Computed values

magnesiocoulsonite (MgV2O4), -1.6% uniaxial strain along [001] by DFT-r2SCAN (remark: not the ground state) -> density of states within about 0.4 eV of the Fermi energy 0.487 states/eV per atom, electron spin polarization in an energy window around E_F 99.66 %, largest atomic spin magnetic moment 1.646 Bohr magnetons, energy difference ΔE with respect to the unstrained lattice 0.094 meV per atom, uniaxial stress (+ tensile, − compressive) 0.121 GPa; vs experiment: MgV2O4 (Fd-3m): ordered moment 0.47 μB (for V, the component along c, at a low temperature, by neutron diffraction, on a single crystal)
D022 VNi3 in I4/mmm, +0.75% biaxial strain in the (001) plane by DFT-HSE06 -> calculated E_gap 0.0 eV
Ba2N2Cl in C2/c, #15 by DFT-HSE06 -> ΔE_f -1.2 eV per atom
K2NiF4-type Ca2SiO4, +3% shear strain between [001] and [100] by TASK -> calculated lowest direct bandgap 6.769 eV